DFT results

DFT (PBEsol) run on V2YLaO8 in I-4m2 finished: computed band gap = 2.97 eV
evGW0@r2SCAN run on rhombohedral aluminum carbide finished: computed band gap = 2.13 eV [lab value: band gap 2.3 eV (single crystal, optical absorption)]
optB88-vdW run on WSi2C3 in P3m1 finished: computed band gap = 0.00 eV
hybrid DFT (HSE06) run on Ga2Ni2RuCuTa2 in C222 finished: computed band gap = 0.00 eV
PBEsol+DMFT run on Fe3Al (triiron aluminide) in Fm-3m, (001)-plane biaxial strain: -1% finished: computed band gap = 0.00 eV [lab value: unstrained Fe3Al (Fm-3m): band gap 0 eV (metallic, no gap)]
r2SCAN0 run on CaLiP in P4/nmm finished: computed band gap = 2.69 eV
hybrid DFT (HSE06) run on Al2Ni5 in R-3m finished: computed band gap = 0.00 eV
B3LYP run on ordered Mg0.2Cd0.8O in I-4 finished: computed band gap = 1.99 eV